Calculations on antiperovskite Sr3NSb with PET-OMAD-S (machine-learned potential) yield a Poisson's ratio (Voigt–Reuss–Hill average) of 0.162, a v_L (polycrystal) of 4.716 km s⁻¹, a v_t (polycrystal) of 2.996 km s⁻¹ and a θ_D from elastic constants of 326.9 K.

In experiments on NaI (Fm-3m), the Poisson's ratio is 0.274 (298.15 K), the longitudinal speed of sound is 2.72 km/s (298 K), the transverse speed of sound is 1.518 km/s (NaCl structure, polycrystal, derived from elastic constants and density, VRH average) and the Debye temperature is 156.1 K (rock salt, from elastic constants). With DFT-PBEsol, we obtain for NaI (Fm-3m) a Poisson's ratio (Voigt–Reuss–Hill average) of 0.273, a v_L (polycrystal) of 2.783 km s⁻¹, a v_t (polycrystal) of 1.555 km s⁻¹ and a θ_D from elastic constants of 160.9 K.